DFT results

Calculations on AgCd2InSe4 (space group I-42m) with evGW@r²SCAN yield a theoretical Eg of 1.02 eV.

With r2SCAN meta-GGA, we obtain for NaCdSi (space group P4/nmm) a heat of formation of 0.09 eV/atom.

With TASK, we obtain for InAl5P5Sb (space group Cm) (remark: doubtful) a directionally averaged hole effective mass (harmonic mean) of 0.335 m_0.

With TASK, we obtain for SnSeTe (space group I212121) (at the lattice parameters of GeSeTe) a theoretical min. direct gap of 1.546 eV.

With BLYP, we obtain for β-Li3N (space group P63/mmc) (+3% shear strain between [11-20] and [1-100]) a theoretical Eg of 1.53 eV. Experimentally, unstrained Li3N (hexagonal alpha-Li3N, P6/mmm) has a band gap of 2.18 eV (single crystal, optical measurement).

Calculations on AuS (space group P21/c) with DFT-LDA (remark: doubtful: it relaxed to a cell whose proportions differ from the given one's by over 8%) yield a bulk modulus of 77 GPa.

Calculations on U3Si2C2 (space group I4/mmm) with HSE06 hybrid DFT (remark: doubtful: it relaxed to a cell whose proportions differ from the given one's by over 8%) yield a net magnetization of 0.87 μ_B/atom.

With r2SCAN meta-GGA, we obtain for Fe5Co2Ni (space group Cmm2) (-2% uniaxial strain along [100]) a net magnetization of 2.21 μ_B/atom.

With BEEF-vdW, we obtain for Hf4CrN4 (space group I4/m) (at the lattice parameters of Hf4TiN4) a net magnetization of 0.03 μ_B/atom.

Calculations on Ti4S4Se3Te (space group P3m1) with rev-vdW-DF2 yield a heat of formation of -1.26 eV/atom.

Calculations on 2H-AgAlO2 (biaxially strained by +2.4% in the (11-20) plane, cell otherwise fixed) with DD-r²SCANH yield a threshold energy for strong absorption (10 per micrometer) of 4.765 eV, a reflectance at 589 nm of 13.64 %, a real part of the complex refractive index at 589 nm of 2.171, an extinction coefficient k at 589 nm of 0.000, a real part of the complex refractive index at 193 nm of 1.595 and an extinction coefficient k at 193 nm of 1.544.

With vdW-DF3-opt2, we obtain for SiF4 (space group I-43m) a V/N of 15.2 A^3/atom. When SiF4 (I-43m) is measured, the volume is 15.83 Å³/atom (diffraction).

Calculations on CoPtAl2 (space group R3) with PBEsol+DMFT yield a largest persistent d-electron local moment in the paramagnet of 0.334 Bohr magnetons, a largest instantaneous d-shell moment m_inst of 1.372 Bohr magnetons and a quasiparticle mass enhancement of 1.448.

With DFT (PBEsol), we obtain for In4Al2NAs5 (space group P3m1) (-2% equibiaxial strain in (0001)) a V/N of 23.4 A^3/atom.

With r²SCAN+SOC, we obtain for CI3F3Si (space group C2/m) an effective mass of electrons of 1.19 m_0.

Calculations on Hg8SeTe7 (space group Pmm2) (-2.4% equibiaxial strain in (001)) with r2SCAN meta-GGA yield an a-axis lattice constant of 4.512 Å, a lattice parameter b of 9.031 Å, a lattice constant c of 13.46 Å, a volumetric mass density of 7.802 g/cm³, an average nearest-neighbor distance of 2.794 Å and a shortest Te–X distance (X in the first shell) of 2.809 Å.

With DFT (PBEsol), we obtain for Al5InP2As4 (space group P3m1) (uniaxial [1-100] strain of +2%) a directionally averaged hole effective mass (harmonic mean) of 0.260 m_0, a total energy per atom referenced to zero strain of 2.913 meV per atom and a σ_uniaxial (tensile > 0) of 2.066 GPa.

Calculations on Sr3Ca3Ge10 (space group C2) with HSE06 hybrid DFT yield a heat of formation of -0.47 eV/atom.

Calculations on Hf2Ti2SnS10 (space group C2/m) (under 2 GPa) with vdW-DF-C09 (remark: doubtful: the gap is so narrow that the bands may be crossed or inverted) yield a theoretical min. direct gap of 0.427 eV.

Calculations on TaCoAg (space group Cmcm) (uniaxial [010] strain of +0.8%) with EAM (force field) yield a total energy per atom referenced to zero strain of 0.307 meV per atom and a σ_uniaxial (tensile > 0) of 0.789 GPa.

Calculations on Nb3Co (space group P4/mmm) with RPA@PBEsol (remark: doubtful: it includes the strain energy of another functional's geometry) yield a heat of formation of -0.02 eV/atom.

With SevenNet-l3i5 (machine-learned potential), we obtain for YZrTaO6 (space group P-31c) a Hill-averaged shear modulus GH of 69.36 GPa, a Hill-averaged Young's modulus of 179.4 GPa, an elastic stiffness constant C11 of 292.4 GPa, an elastic stiffness constant C12 of 138.9 GPa, an elastic stiffness constant C13 of 95.88 GPa and an elastic stiffness constant C33 of 151.8 GPa.

Calculations on LaPt2P (space group Cmmm) with DFT (PBEsol) yield a DOS within ~0.2 eV of EF of 0.621 states/eV per atom.

With HSE06 hybrid DFT, we obtain for InScPt2Ga2 (space group P-3m1) a DOS within ~0.2 eV of EF of 0.326 states/eV per atom.

With HSE06+D3, we obtain for C7H4Br2O (space group P21/m) (+1.5% equibiaxial strain in (010)) a theoretical min. direct gap of 3.134 eV, a total energy per atom referenced to zero strain of 0.457 meV per atom and a ⟨σ∥⟩ (tension positive) of 0.339 GPa.

Calculations on Ti2CoAl3 (space group Cmmm) with PBEsol+DMFT yield a largest persistent d-electron local moment in the paramagnet of 0.517 Bohr magnetons, a largest instantaneous d-shell moment m_inst of 1.656 Bohr magnetons and a quasiparticle mass enhancement of 1.456.

With DFT (PBEsol), we obtain for HfCuZn (space group P-62m) a heat of formation of -0.24 eV/atom.

With HSE06 hybrid DFT, we obtain for MnFe2Cd (space group P4/mmm) a net magnetization of 2.52 μ_B/atom.

With rVV10, we obtain for C6H10F6N2Si (space group P2/c) (under 2 GPa) an effective mass of electrons of 2.05 m_0.

With optB88-vdW, we obtain for SrCa4Ag5 (space group P4/mmm) (+0.5% equibiaxial strain in (001)) a DOS within ~0.2 eV of EF of 0.703 states/eV per atom.

Calculations on C16F8I2 (space group P21/c) with rVV10 (remark: doubtful) yield a directionally averaged hole effective mass (harmonic mean) of 3.905 m_0.

With DFT (PBEsol), we obtain for TlIBr6 (space group P-1) (at the lattice parameters of KIBr6) a theoretical Eg of 1.50 eV.